{"formula": "K2PdTe2", "sg": "Immm, #71", "xc": "DFT-HSE06", "calculated E_g (direct) [eV]": 1.92, "calculated band gap with SOC [eV]": 0.78}
{"formula": "CsMgCl3 (cesium magnesium chloride)", "sg": "P63/mmc, #194", "xc": "DFT-HSE06", "calculated band-gap energy [eV]": 6.80, "measured": "band gap = 8.5 eV"}
{"formula": "Ti4C3P(01-18) surface", "sg": "R-3m, #166", "xc": "RPBE", "ΔE_N (RPBE) [eV]": -0.08}
{"formula": "Zn3Sb2", "sg": "P42/nmc", "xc": "r2SCAN+rVV10", "ρ_calc [g/cm3]": 6.02, "decomposition energy (negative if stable) [meV atom⁻¹]": 46, "E_coh [eV atom⁻¹]": 2.13, "electronic density of states at the Fermi level N(E_F) [per eV per atom]": 0.03, "measured": "Zn3Sb2 (orthorhombic): density = 6.33 g/cm³"}
{"formula": "NaGaBr4", "sg": "Pnma", "xc": "G0W0 from r2SCAN (with r2SCAN's spin-orbit coupling added)", "smallest direct bandgap in single-shot GW (G₀W₀) with spin–orbit effects [eV]": 6.21, "calculated direct QP gap minus fundamental QP gap (G_0W_0, SOC included) [eV]": 0.00}
{"formula": "2H-CuAlO2", "sg": "P63/mmc", "xc": "r2SCAN+U+rVV10", "ρ_calc [g/cm3]": 5.18, "decomposition energy (negative if stable) [meV atom⁻¹]": -20, "measured": "CuAlO2 (rhombohedral, R-3m): density = 5.104 g/cm³ (X-ray)"}
{"formula": "Ti5Al2C3 MAX phase", "case": "dilute O impurity", "xc": "DFT-r2SCAN", "solution energy of O on the C site [eV]": -5.80, "E_sol(O_C) at the solubility limit [eV]": -0.28, "ΔV per O-for-C substitution [Å³]": -3.1}
{"formula": "AgRhS2", "sg": "R3m, #160", "xc": "r2SCAN+D4", "shear modulus of elasticity [GPa]": 32, "Young modulus [GPa]": 87}
{"formula": "NaSr9Fe5Mo5O30", "sg": "I-4, #82", "xc": "r2SCAN+U", "E_f [eV atom⁻¹]": -2.50}
{"formula": "In2BiTe", "sg": "P-3m1, #164", "xc": "DFT-r2SCAN", "net magnetization [Bohr magnetons per atom]": 0.00}
{"formula": "HfNi5", "sg": "F-43m", "xc": "DFT-r2SCAN", "net magnetization [Bohr magnetons per atom]": 0.24}
{"formula": "Sn24Ge7VTe32", "sg": "R3m, #160", "xc": "r2SCAN+rVV10", "ρ_calc [g/cm3]": 6.27, "decomposition energy (negative if stable) [meV atom⁻¹]": 34, "E_coh [eV atom⁻¹]": 3.29, "electronic density of states at the Fermi level N(E_F) [per eV per atom]": 0.00}